Calculated properties

With PBEsol, we obtain for ordered Al0.5Ga0.5N in P4/mmm a mean electronic relative permittivity of 6.493 and a long-wavelength refractive index (mean over directions) of 2.548. As measured, Al0.5Ga0.5N (alloy, P63mc) has an electronic permittivity of 4.4 (film, in the basal plane, infrared ellipsometry).
Calculations on ordered CsBr0.5I0.5 in P4/mmm with PBEsol yield a mean electronic relative permittivity of 3.353, a long-wavelength refractive index (mean over directions) of 1.831 and a birefringence (extraordinary less ordinary index) of -0.006.
Calculations on HfSiC2 in P3m1 with PBE yield a mean electronic relative permittivity of 11.63 and a long-wavelength refractive index (mean over directions) of 3.410.
With PBEsol+D3(BJ), we obtain for KO3Br in R3m a mean electronic relative permittivity of 2.923, a long-wavelength refractive index (mean over directions) of 1.710 and a birefringence (extraordinary less ordinary index) of -0.137. In the lab, it shows a refractive index of 1.54 (rhombohedral, single crystal, at 589 nm, along c).
With PBEsol, we obtain for Mg2PCl in P-6m2 (remark: doubtful) a mean electronic relative permittivity of 5.303 and a long-wavelength refractive index (mean over directions) of 2.303.
Calculations on Be4SeS3 in P-43m with PBE yield a mean electronic relative permittivity of 5.445, a long-wavelength refractive index (mean over directions) of 2.333 and a birefringence (extraordinary less ordinary index) of 0.000.
With PBEsol, we obtain for ScAl2In3N6 in Cm (remark: doubtful) a mean electronic relative permittivity of 6.678 and a long-wavelength refractive index (mean over directions) of 2.584.
With r2SCAN, we obtain for Na5LiC6 in Imm2 a mean electronic relative permittivity of 2.586 and a long-wavelength refractive index (mean over directions) of 1.608.
With PBEsol, we obtain for Sc3AlInN5 in Cm a mean electronic relative permittivity of 8.868.
With PBEsol, we obtain for ScHgGaO4 in R3m (remark: doubtful) a mean electronic relative permittivity of 5.844 and a long-wavelength refractive index (mean over directions) of 2.417.
With PBEsol, we obtain for tetragonal perovskite barium titanium oxide a mean electronic relative permittivity of 6.201 and a long-wavelength refractive index (mean over directions) of 2.490. Measurements on BaTiO3 (P4mm) find an electronic permittivity of 5.4 and a refractive index of 2.39 (single crystal, wavelength not explicitly stated).
Calculations on ordered Ba0.5Sr0.5F2 in P4/mmm with PBEsol yield a mean electronic relative permittivity of 2.357, a long-wavelength refractive index (mean over directions) of 1.535 and a birefringence (extraordinary less ordinary index) of 0.002.
With r2SCAN, we obtain for Lu4S5O in C2 a mean electronic relative permittivity of 5.685 and a long-wavelength refractive index (mean over directions) of 2.384.
With PBEsol, we obtain for HfZrTiGeO8 in P2 a mean electronic relative permittivity of 4.832 and a long-wavelength refractive index (mean over directions) of 2.198.
Calculations on tetragonal zircon bismuth orthovanadate in I41/amd with PBEsol yield a mean electronic relative permittivity of 5.821, a long-wavelength refractive index (mean over directions) of 2.413 and a birefringence (extraordinary less ordinary index) of 0.367. In the lab, BiVO4 (phase not stated) shows a refractive index of 2.45 (at 670 nm, mean index).
Calculations on Li2Zn3Te4 in P-43m with PBEsol yield a mean electronic relative permittivity of 7.899.
With PBEsol, we obtain for NaLi5Cl4Br2 in C2/m a mean electronic relative permittivity of 3.118 and a long-wavelength refractive index (mean over directions) of 1.766.
Calculations on Al3As2P in Cmc21 with RPBE yield a mean electronic relative permittivity of 8.838.
With PBEsol, we obtain for SiGe2N4 in I-42d a mean electronic relative permittivity of 5.411.
With r2SCAN, we obtain for ordered Si1.5Ge1.5N4 in Pm a mean electronic relative permittivity of 4.359 and a long-wavelength refractive index (mean over directions) of 2.088.
With LDA, we obtain for ScLa2AlO6 in R-3 a mean electronic relative permittivity of 4.983, a long-wavelength refractive index (mean over directions) of 2.232 and a birefringence (extraordinary less ordinary index) of -0.069.
With PBE, we obtain for ordered Li2Se0.75S0.25 in Pm-3m a mean electronic relative permittivity of 4.237, a long-wavelength refractive index (mean over directions) of 2.058 and a birefringence (extraordinary less ordinary index) of 0.000.
With PBEsol, we obtain for fluorite-type magnesium difluoride a mean electronic relative permittivity of 2.167, a long-wavelength refractive index (mean over directions) of 1.472 and a birefringence (extraordinary less ordinary index) of 0.000. Experiment gives MgF2 (P42/mnm) a refractive index of 1.39 (at 633 nm) and a size of the birefringence of 0.012 (single crystal, at 589.3 nm). Experiment gives MgF2 (rutile, P42/mnm) an electronic permittivity of 1.91.
Calculations on geikielite (MgTiO3) in R-3 with LDA yield a mean electronic relative permittivity of 4.764, a long-wavelength refractive index (mean over directions) of 2.183 and a birefringence (extraordinary less ordinary index) of -0.301. When it is measured, the refractive index is 2.19 (geikielite (hexagonal), mean index).
Calculations on ordered AlP0.25Sb0.5As0.25 in I-4 with PBEsol (remark: doubtful) yield a mean electronic relative permittivity of 10.74 and a long-wavelength refractive index (mean over directions) of 3.278.
With LDA, we obtain for rock-salt sodium fluoride a mean electronic relative permittivity of 1.890, a long-wavelength refractive index (mean over directions) of 1.375 and a birefringence (extraordinary less ordinary index) of 0.000. Experimentally, it has an electronic permittivity of 1.74 (rocksalt, long-wavelength electronic) and a refractive index of 1.326 (single crystal, at 589 nm, 298 K).
With PBEsol, we obtain for Bi4O4I3Br in Pm a mean electronic relative permittivity of 7.858 and a long-wavelength refractive index (mean over directions) of 2.803.
Calculations on ordered Zr0.5Ti0.5O2 in I41/a with PBEsol yield a mean electronic relative permittivity of 6.092, a long-wavelength refractive index (mean over directions) of 2.468 and a birefringence (extraordinary less ordinary index) of -0.197. When Zr0.5Ti0.5O2 (Pbcn) is measured, the refractive index is 2.2 (film, at 500 nm).
With PBEsol, we obtain for MgZnHfSnO6 in R3 a mean electronic relative permittivity of 4.336, a long-wavelength refractive index (mean over directions) of 2.082 and a birefringence (extraordinary less ordinary index) of -0.042.
With PBEsol, we obtain for La2LuAlO6 in C2/m a mean electronic relative permittivity of 4.838 and a long-wavelength refractive index (mean over directions) of 2.200.
With LDA, we obtain for K2As2SnS6 in P-3 a mean electronic relative permittivity of 6.560 and a long-wavelength refractive index (mean over directions) of 2.561.
Calculations on SnTiO4 in Pmn21 with PBE yield a mean electronic relative permittivity of 5.974.